| compound | space group | case | method | cell volume per atom [Å3/atom] | measured |
|---|---|---|---|---|---|
| Co7Sn | Fm-3m, no. 225 | - | r2SCAN meta-GGA | 12.1 | - |
| CsCoCl3 | P63/mmc, no. 194 | (0001) in-plane biaxial strain of +2.25% | DFT (PBEsol) | 26.4 | unstrained CsCoCl3 (P63/mmc): volume = 27.09 Å³/atom (diffraction) |
| MoSe2 | C2/m, no. 12 | (100) in-plane biaxial strain of +2.25% | r2SCAN+rVV10 | 21.2 | - |
| HfAu2 | I4/mmm, no. 139 | 9 GPa | r2SCAN meta-GGA | 17.4 | - |